Task: estimate the r2SCAN+D3(BJ) result for a neutral Pt monovacancy (site 3 of 3) in Pt3S2Se4 (P3m1) (36-atom cell, from the pure elements).
Answer: ΔE_f 4.10 eV

Q: What does LDA give for an atomically thin sheet of 4H-GaSe (1 layer)?
A: The calculated energy band gap is 2.03 eV.
Measurements on GaSe (P63mc) find a band gap of 2.3 eV (film, 3 layers, 77 K, scanning tunnelling spectroscopy).

Q: What does PBE give for Al3P2As (Cm)?
A: The formation energy per atom is -0.58 eV/atom.

Task: estimate the HSE06+D3(BJ) result for the (11-20) facet of Al2NP (P3m1) (3.5 Å film).
Answer: calculated energy band gap 3.58 eV

Task: estimate the LDA result for TaNbN2 (Imm2).
Answer: calculated energy band gap 0.40 eV

Task: estimate the PBEsol result for the (110) facet of Zr2CN (P4/mmm) (13.8 Å film).
Answer: density of states at the Fermi level 0.255 states/eV per atom

Task: estimate the SevenNet-l3i5+D3(BJ) (machine-learned potential) result for neutral Ga on the Al site (site 2 of 3) in GaAlN2 (Cm) (36-atom cell, from the pure elements).
Answer: ΔE_f 1.88 eV

Task: estimate the HSE06@PBE result for the (11-20) facet of Ga2O3 (R-3) (5.1 Å film).
Answer: ionization energy 8.52 eV

Q: What does rev-vdW-DF2 give for GeBi2Te4 (R3m)?
A: The volume per atom is 32.6 Å³/atom.
Measurements on GeBi2Te4 (R-3m) find a volume of 29.61 Å³/atom (diffraction).

Task: estimate the AM05 result for the (110) facet of RuIrGeSi (P4mm) (4.1 Å film).
Answer: electronic density of states near the Fermi level (within about 0.2 eV) 0.904 states/eV per atom

Q: What does LDA give for the (11-20) facet of K4BePAs (R3m) (5.7 Å film) (remark: doubtful: it includes the strain energy of another functional's geometry)?
A: The surface formation energy is 0.33 J/m².

Q: What does r2SCAN give for HfNbAlC (P-3m1)?
A: The electronic density of states near the Fermi level (within about 0.4 eV) is 0.320 states/eV per atom.

Task: estimate the PBE result for the (11-20) facet of Al4PBi2Sb (P3m1) (6.5 Å film).
Answer: ionization energy 4.72 eV

Q: What does vdW-DF-cx give for the (100) facet of tetragonal ZrO2 (3.6 Å film)?
A: The conduction band minimum below the vacuum level is 2.69 eV.
In experiments on ZrO2 (phase not stated), the electron affinity is 2.07 eV.

Q: What does r2SCAN give for the (0001) facet of 4H-Ge (6.6 Å film, hydrogen-capped) (remark: doubtful: it includes the strain energy of another functional's geometry)?
A: The surface energy referenced to the bulk and molecular H2 is 0.275 J/m².

Task: estimate the rVV10 result for W2Ta2S3Se5 (P3m1).
Answer: formation energy per atom -0.73 eV/atom